Sc2AlGa3N6 [P2/m], same cell size and shape as Sc2AlIn3N6; hybrid DFT (HSE06) (remark: doubtful: a control may not isolate what it is meant to, or may not be quite as described); calculated band gap: 1.57 eV
ordered Mg0.5Cd0.25Zn0.25O [P4mm]; DFT-PBEsol; calculated band gap: 0.39 eV
ordered WS1.5Se0.5, two-dimensional crystal; DFT (LDA); calculated band gap: 1.82 eV
ordered InP0.75As0.25 [Amm2]; HSE06@PBE; calculated band gap: 1.02 eV
La2Ag4ZnPb [R-3m], same cell size and shape as La2Ag4ZnGa; DFT (LDA); calculated band gap: 0.00 eV
cubic GeTe [Fm-3m]; DFT (r2SCAN); calculated band gap: 0.23 eV [experiment: GeTe (R3m): optical gap 0.8 eV (crystalline, approximate absorption edge, probably Burstein-shifted above the true gap)]
LaScO3 [Pm-3m], on the lattice of LaFeO3; DFT-PBE; calculated band gap: 2.79 eV [experiment: unstrained LaScO3 (Pnma): band gap 6.0 eV (onset of optical conductivity)]
ordered Ge0.25Si0.75C [P3m1], same cell size and shape as PbSi3C4; DFT-PBEsol; calculated band gap: 1.86 eV
Ba2BiTaO6 [R-3], +2% biaxial strain in the (0001) plane, other dimensions held; DFT (LDA); calculated band gap: 2.50 eV [experiment: Ba2BiTaO6 (R-3): band gap 3.2 eV (film, 40 nm, optical absorption)]
AgCuCr2O4 [C2/m], [100], [010] shear strain component = +6.75%; DFT-PBEsol; calculated band gap: 0.62 eV
HfSnSi2O8 [P2]; DFT (LDA); calculated band gap: 3.21 eV
Ca2VN3 [C2/c], +1.5% biaxial strain in the (001) plane; hybrid DFT (HSE06); calculated band gap: 2.74 eV
ordered Cd2MnSe1.5Te1.5 [Pm], (001) biaxial strain, ε∥ = -3.6%, ε⊥ = 0; DFT-PBE (remark: doubtful: the gap is so narrow that the bands may be crossed or inverted); calculated band gap: 0.12 eV
Pb3HfZr2O9 [P3m1], +3% (0001) biaxial strain; HSE06@PBE; calculated band gap: 4.03 eV
ordered GeS0.5Te0.25Se0.25 [Pm]; DFT (LDA); calculated band gap: 0.74 eV
cupric selenide [P4/nmm], +1.6% (001) biaxial strain; PBE+D3(BJ); calculated band gap: 0.00 eV